DFT results

Formula  Space group  Case  Functional  Remark  Result  experimental value
AuCoTi6  I4/mmm, No. 139  -  DFT (r2SCAN)  -  compression modulus 138 GPa  -
W2MoSe3STe2  P1  P1 order with 38% unlike pairs  r2SCAN+D3(BJ)  -  calculated band gap 0.97 eV  -
MnS2  P-3m1, No. 164  -  RPA@PBEsol  doubtful: it includes the strain energy of another functional's geometry  formation energy -0.72 eV/atom  MnS2 (Pa-3): formation enthalpy -225.71 kJ/mol (298 K)
Mg2O4Ti  Imma, No. 74  -0.8% biaxial strain in the (010) plane  DFT (r2SCAN)  -  volume 10.5 Å³/atom  -
Ba3SSe2  P-3m1, No. 164  -  TASK  -  calculated minimum direct energy gap 3.645 eV  -
Nb2WReSe8  Pmm2  -  hybrid DFT (HSE06)  -  net magnetization 0.16 μ_B/atom  -
Co3Nb2Ru  R-3m, No. 166  +3% biaxial strain in the (0001) plane  MACE-MPA-0 (machine-learned potential)  -  volume 13.8 Å³/atom  -
ordered Cs0.5Rb0.5CuF3  I422, No. 97  at 6 GPa  DFT (r2SCAN)  -  calculated band gap 0.00 eV  -
Co4Fe5Pt  P4/mmm, No. 123  +3.6% uniaxial strain along [001]  DFT (PBEsol)  -  average transverse strain -1.469 %  -
Nb2Sn3S3Se7  P3m1  -  rev-vdW-DF2  -  volume 23.5 Å³/atom  -
Cu2S2TeTi  Imm2, No. 44  -  r2SCAN0  -  calculated minimum direct energy gap 2.030 eV  -
ordered Ba0.5Ca0.5Mn2As2  Pm, No. 6  -  hybrid DFT (HSE06)  not the ground state  electronic density of states near the Fermi level (within about 0.2 eV) 0.318 states/eV per atom; spin polarisation of the electronic states near the Fermi level 6.30 %; maximum atom-resolved spin moment 4.080 μ_B  -
CoMoRu2  Pmm2, No. 25  -  SOGGA  -  electronic density of states near the Fermi level (within about 0.2 eV) 0.849 states/eV per atom  -
double perovskite O6Sr2TaY  -  at 8 GPa  DFT (r2SCAN)  doubtful  reciprocal of the direction-averaged inverse hole effective mass 3.275 m₀  -
Fe2Co2Al  R-3m  -  hybrid DFT (HSE06)  -  net magnetization 1.77 μ_B/atom  -
Sb4TeSe3Cl4  P3m1  -1.6% biaxial strain in the (0001) plane  TASK  -  electron effective mass 0.30 m₀  -
2H graphite (C)  -  -  r2SCAN+rVV10  -  length of lattice vector a 2.455 Å; cell length c 6.674 Å; D_calc 2.290 g/cm3; ⟨dNN⟩ 1.418 Å; minimum first-shell distance around C 1.418 Å; d_max from C to its first coordination shell 1.418 Å  a = 2.46, c = 6.71 Å (graphite, pyrolytic graphite), density 3.51 g/cm³ (lonsdaleite)
AsBiCuRb5  R3m, No. 160  -  ωB97X  -  calculated minimum direct energy gap 4.620 eV  -
Ba2PbS3  P-3m1, No. 164  -  TASK  -  electron effective mass 0.51 m₀  -
Cl5Hf2O  I4/mmm, No. 139  -  SevenNet-l3i5 (machine-learned potential)  -  volume 28.0 Å³/atom  -
BiO2TeY  P2_1/m, No. 11  -  DFT (PBEsol)  -  D_calc 7.307 g/cm3; ⟨dNN⟩ 2.419 Å; length of lattice vector a 6.935 Å; b 4.042 Å; cell length c 7.787 Å; β (conventional cell) 107.7 degrees  -
Ag2PdAu9  C2/m  -  hybrid DFT (HSE06)  -  electronic density of states near the Fermi level (within about 0.4 eV) 0.251 states/eV per atom  -
CuIO6Sr  P-31m, No. 162  -  MACE-MPA-0 (machine-learned potential)  -  Voigt–Reuss–Hill shear modulus 14.79 GPa; Hill-averaged Young's modulus 40.87 GPa; highest phonon frequency at q = 0 for the cell used in the calculation 512.1 cm^-1; relative energy vs. P312 ordering 346.1 meV atom⁻¹; ν (Hill average) 0.381; polycrystalline longitudinal elastic wave velocity vl 4.144 km/s  -
C14H14Cl2N2O4Pt  C2/c, No. 15  at 4.5 GPa  HSE06+D3  -  volume 9.0 Å³/atom  C14H14Cl2N2O4Pt (C2/c) at ambient pressure: volume 10.99 Å³/atom (150 K, diffraction)